Calculated properties

Cd2ZnSe2Te [I-4m2] by SevenNet-0 (machine-learned potential) -> ΔHf -0.59 eV atom⁻¹
Li2TlGaSe4 [Aem2, #39] by DFT (PBEsol) -> ΔHf -0.71 eV atom⁻¹
Fe7GaAl4 [P-3m1] by r2SCAN meta-GGA -> ΔHf -0.17 eV atom⁻¹
Pd6In [R-3, #148] by DFT (PBEsol) -> ΔHf -0.13 eV atom⁻¹
MoCr2Ge [Ama2] by DFT (PBEsol) -> ΔHf -0.14 eV atom⁻¹
TaNiP [Pnma] by BEEF-vdW (remark: doubtful: it includes the strain energy of another functional's geometry) -> ΔHf -0.73 eV atom⁻¹
MnCd2 [P4/mmm, #123] by TM (remark: not the ground state) -> ΔHf 0.34 eV atom⁻¹
SrCuS2 [P4/mmm, #123] by HSE06 hybrid DFT (remark: doubtful: it includes the strain energy of another functional's geometry) -> ΔHf -1.12 eV atom⁻¹
NaBe2Zn2P3 [R-3m], R-3m order with 100% unlike pairs by HSE06 hybrid DFT -> ΔHf -0.32 eV atom⁻¹
Zr7Mo [I4/mmm, #139] by PET-OMat-S (machine-learned potential) -> ΔHf 0.08 eV atom⁻¹
ZnAl2S4 [P-3m1] by PBEsol+D3(BJ) (remark: doubtful: it includes the strain energy of another functional's geometry) -> ΔHf -0.99 eV atom⁻¹
Ge2Ga2S5 [P-3m1, #164] by r²SCAN+rVV10 -> ΔHf -0.49 eV atom⁻¹
C8H5BrN2O6 [P-1] by rVV10 -> ΔHf -0.28 eV atom⁻¹
Heusler Co2MnGa by r2SCAN meta-GGA -> ΔHf -0.26 eV atom⁻¹; vs experimental value: formation enthalpy -120 kJ/mol (powder, 298 K, high-temperature direct synthesis calorimetry)
LaCu2BiO2Te2 [Cm, #8] by SevenNet-0 (machine-learned potential) -> ΔHf -1.26 eV atom⁻¹
HgVC4N4S4 [I-4] by vdW-DF-C09 (remark: doubtful: it includes the strain energy of another functional's geometry) -> ΔHf 0.12 eV atom⁻¹
Ca2LaInSi [I4mm, #107] by SCAN (remark: doubtful: it includes the strain energy of another functional's geometry) -> ΔHf -0.45 eV atom⁻¹
Zr3TaC2 [P-3m1] by HSE06 hybrid DFT (remark: doubtful: it includes the strain energy of another functional's geometry) -> ΔHf -0.70 eV atom⁻¹
NbVInC [P-3m1] by DFT (PBEsol) -> ΔHf -0.46 eV atom⁻¹
ordered Ta0.5Nb0.5As [Cm, #8] by r2SCAN meta-GGA -> ΔHf -0.45 eV atom⁻¹
BeCdSi2As4 [I-4, #82] by DFT (PBEsol) -> ΔHf -0.11 eV atom⁻¹
HgS [P3_121, #152] by DFT-LDA -> ΔHf -0.26 eV atom⁻¹; vs experimental value: formation enthalpy -58.2 kJ/mol (298 K, red form)
Y4IrO3 [Cmmm, #65] by TM (remark: doubtful: it includes the strain energy of another functional's geometry) -> ΔHf -2.15 eV atom⁻¹
LiY2Cu2 [P4/mbm] by vdW-DF2 (remark: doubtful: it includes the strain energy of another functional's geometry) -> ΔHf -0.23 eV atom⁻¹